EAM (force field) predicts that orthorhombic Pd<sub>5</sub>Pt<sub>3</sub> (Cmm2, No. 35) ((001) biaxial strain, ε = +2%) has a V/N of 14.9 Å³/atom.
PET-OMAD-S (machine-learned potential) predicts that rhombohedral In<sub>2</sub>CTe (R-3m, No. 166) (under 1 GPa pressure) has a V/N of 19.7 Å³/atom.
revPBE predicts that inverse perovskite PbBa<sub>3</sub>O has a V/N of 34.9 Å³/atom. In the lab, PbBa3O (Pm-3m) shows a volume of 32.54 Å³/atom (diffraction).
MACE-MPA-0 (machine-learned potential) gives rhombohedral Mg<sub>2</sub>SeTe (R3m, No. 160) a V/N of 30.6 Å³/atom.